Benchmark for BaY2NiO5 (Immm)

Debye temperature. Calculations give 490 K with r²SCAN+U. Experiment gives 390 K (calorimetric, low-temperature specific heat).